Simulation summary

We ran GGA-PBEsol on Cu₃AgZn₂Sn₂S₈ (No. 1) and found that its isotropic shear modulus μ (Hill approximation) is 24.99 GPa, its aggregate Young's modulus Y (VRH) is 67.26 GPa, its maximum phonon frequency at Γ (simulation cell) is 347.1 cm-1, its energy of mixing ΔE_mix (reference states: Cu₂ZnSnS₄ and Ag₂ZnSnS₄, both in space group Pmc21) is 3.676 meV per atom, its Poisson's ratio (Hill) is 0.346 and its v_L (polycrystal) is 4.722 km s⁻¹.
Measurements on NbRh3 (Pm-3m) find a volume of 14.34 Å³/atom (diffraction). When L12 NbRh₃ is calculated with PET-OMAD-S (machine-learned potential), the volume is 14.2 Å³/atom.
When the (100) face of indium aluminum arsenide (InAl₅As₆) (No. 5) (film thickness 6.1 Å) is calculated with EV93, the E_vac − E_VBM is 5.15 eV.
As measured, ZnSnP2 (I-42d) has a band gap of 1.66 eV (298 K, direct). When chalcopyrite zinc tin phosphide (No. 122) is calculated with HISS, the calculated largest energy gap near the Fermi level is 2.233 eV and the calculated E_gap (HOMO-LUMO) is 2.233 eV.
When HfZrV₂C₃N (No. 10) is calculated with r²SCAN (remark: doubtful: the cells may differ in a second way, such as a distortion that only some of them made, so their differences needn't come from the stated change), the density of states N(E) averaged over approximately E_F ± 0.4 eV is 0.392 states/eV per atom and the energy of mixing ΔE_mix (reference states: Hf₂V₂C₃N and Zr₂V₂C₃N, both in space group R3̄m) is 1.194 meV per atom.
We ran r²SCAN on a Rh atom occupying an Ag lattice site in silver gallium telluride (No. 122) (substitution level 1/8) (remark: doubtful: the moment doesn't fit the electron count, so bands are partly filled on this k-mesh) and found that its total spin magnetic moment of the cell is 1.328 μ_B and its largest on-site spin moment is 0.758 μ_B.
When a Hg atom occupying a Ga lattice site (3-fold site) in iron trigallide (No. 136) (substitution level 1/24) is calculated with DFT-LDA, the calculated E_gap (HOMO-LUMO) is 0.049 eV.
When a neutral vacancy on the Ti sublattice (site 1 of 3) in ordered Zr₀.₆₂₅Ti₀.₃₇₅N (No. 10) (32-atom simulation cell) is calculated with GGA-PBEsol, the density of states N(E) averaged over approximately E_F ± 0.4 eV is 0.312 states/eV per atom.
When a Sb atom occupying a Ti lattice site in NiAs-type titanium monoselenide (substitution level 1/18) is calculated with r²SCAN, the unit-cell parameter a is 3.480 angstrom, the c-axis lattice parameter is 6.810 angstrom and the relative change in mean atomic volume is 3.849 %.
We ran PET-MAD-S 1.6 (machine-learned potential) on strontium silver sulfide (SrAg₂S₂) (No. 164) (remark: without LO-TO splitting) and found that its top zone-centre optical mode is 248 cm-1.
We ran r²SCAN+SOC on ytterbium zinc arsenide (YbZn₂As₂) (No. 164) and found that its density of states N(E) averaged over approximately E_F ± 0.2 eV is 2.673 states/eV per atom.
We ran r²SCAN on the (112̄0) face of tantalum vanadium gallium carbide (TaV₃Ga₂C₂) (No. 156) (film thickness 7.4 Å) and found that its density of states N(E) averaged over approximately E_F ± 0.2 eV is 0.657 states/eV per atom.
When a neutral vacancy on the Sr sublattice (site 1 of 7) in ordered Ba₀.₀₆₂₅Sr₀.₉₃₇₅ (No. 123) (32-atom simulation cell) is calculated with r²SCAN+SOC, the density of states N(E) averaged over approximately E_F ± 0.4 eV is 1.294 states/eV per atom.
When a (010) film of Al2Cu (about 8 Å thick ({110} on the underlying cubic axes), with Co for the outermost Cu) is calculated with rev-vdW-DF2 (remark: doubtful), the density of states N(E) averaged over approximately E_F ± 0.2 eV is 0.451 states/eV per atom.
We ran HSE on the (100) AgBGeO₄ surface (No. 82) (film thickness 4.9 Å) and found that its E_vac − E_VBM is 6.47 eV.
When rubidium niobium iodide (Rb₂NbI₆) (No. 225) is calculated with PET-OMAD-S (machine-learned potential), the isotropic shear modulus μ (Hill approximation) is 6.71 GPa, the aggregate Young's modulus Y (VRH) is 17.22 GPa, the C11 is 18.54 GPa, the C12 is 10.62 GPa, the C44 is 9.55 GPa and the maximum phonon frequency at Γ (simulation cell) is 184.0 cm-1.
When Ca2Pd2Ga (C2/c) is calculated with HSE, the density of states N(E) averaged over approximately E_F ± 0.2 eV is 0.251 states/eV per atom.
When ZrNb3C2N2 (P4/mmm) is calculated with GGA-PBEsol, the volume is 11.1 Å³/atom.
We ran GGA-PBEsol on the (110) face of TaRu₂In intermetallic (No. 123) (film thickness 4.5 Å) and found that its work function is 4.62 eV.
We ran HSE on a Cd atom occupying a Cu lattice site in calcium copper oxide (CaCuO₂) (No. 123) (with 6.25% cadmium) and found that its density of states N(E) averaged over approximately E_F ± 0.4 eV is 0.127 states/eV per atom.
We ran GGA-PBEsol on the (112̄0) face of manganese rhodium arsenide (MnRhAs) (No. 186) (film thickness 6.0 Å) and found that its net spin moment is 1.26 μ_B/atom.
We ran GGA-PBEsol on ordered YCuGe₀.₅Sn₀.₅ (No. 156) and found that its bulk modulus K is 93 GPa.
We ran r²SCAN on Ca6SnSiO2 (P4/mmm) and found that its calculated band gap E_g is 0.15 eV.
When ordered GaTe₀.₂₅Se₀.₂₅S₀.₅ (No. 6) is calculated with rVV10, the orientationally averaged effective hole mass (harmonic average) is 0.232 m_e, the isotropic shear modulus μ (Hill approximation) is 16.85 GPa, the aggregate Young's modulus Y (VRH) is 42.43 GPa and the Poisson's ratio (Hill) is 0.259.